First-principles data

compound & symmetry & case & lab value & theory & remark & result \\
\hline
InGaS3(010) surface & Cm & 5.8 Å film & - & GGA-PBE & - & E_surf 0.37 J/m^2 \\
Ga2ScAl3B2N8 & Cm & - & - & GGA-PBE & doubtful & orientationally averaged effective hole mass (harmonic average) 4.481 m_e \\
ZrPdSn & F-43m & - & volume = 21.05 Å³/atom (diffraction) & PET-OMat-S (machine-learned potential) & - & volume per atom 21.7 Å³ per atom \\
Pt2Mo-type MoNi2(110) surface & - & 10.5 Å film & - & DFT-LDA & - & density of states within about 0.2 eV of the Fermi energy 0.853 states/eV per atom \\